At the HSE06 level, the (100) Sr2MgBi2 surface in Cmc21, No. 36 (film 4.9 angstroms in thickness) shows a computed smallest direct gap of 0.826 eV. According to r2SCAN+D4, Bi2Sb4SeTe8 in C2/m has a computed smallest direct gap of 0.318 eV. According to HSE06@PBE, an ultrathin sheet of Janus SnSSe (3-layer stack) has a computed smallest direct gap of 1.716 eV. At the HSEsol level, the (11-20) LiBaP surface in P63/mmc, No. 194 (film 9.0 angstroms in thickness) shows a computed smallest direct gap of 1.375 eV. According to HISS, GaAlS3 in Pnma, No. 62 has a computed smallest direct gap of 4.350 eV and a hole mass (harmonic mean over directions) of 2.878 m_e. According to HSE06, the (11-20) LaTlSeTe surface in R3m, No. 160 (film 4.5 angstroms in thickness) has a computed smallest direct gap of 2.793 eV. According to PBEsol, the (110) Cs2LuAgF6 surface in Fm-3m, No. 225 (film 6.4 angstroms in thickness) has a computed smallest direct gap of 3.149 eV. At the SCAN level, ordered In0.25Al0.75N in R3m, No. 160 shows a computed smallest direct gap of 1.742 eV. According to HISS, Ba2ZnBi2 in Ibam, No. 72 has a computed smallest direct gap of 0.960 eV. According to HISS+SOC, a film, in (100) orientation, of Pb2SnS3 (thickness ≈ 8 Å, indexed as {110} in the underlying cubic cell) has a computed smallest direct gap of 1.436 eV. According to HSE06, the (100) CaLa2ThN4 surface in I4/mmm, No. 139 (film 7.7 angstroms in thickness) has a computed smallest direct gap of 2.027 eV. According to HSE06, the (100) melilite-type Be2Y2SiO7 surface (film 7.3 angstroms in thickness) has a computed smallest direct gap of 5.486 eV. According to HSE03+SOC, the (110) In2SnS surface in I-42d, No. 122 (film 6.6 angstroms in thickness) has a computed smallest direct gap of 0.569 eV. At the r2SCAN+D3(BJ)-ATM level, the (010) SrCa2Te3 surface in Immm, No. 71 (film 6.4 angstroms in thickness) shows a computed smallest direct gap of 2.426 eV. According to HISS, an ultrathin sheet of InSbSe3 in Cmc21, No. 36 (2-layer stack) has a computed smallest direct gap of 1.604 eV and a hole mass (harmonic mean over directions) of 0.311 m_e. When bulk InSbSe3 (Pnma) is measured, the band gap is 0.92 eV (optical measurement). At the HISS level, a film, in (100) orientation, of Sr2In2O5 (approximately 14 Å thick, indexed in the ordered unit cell, with Pb on the outermost Sr sites) shows a computed smallest direct gap of 4.148 eV.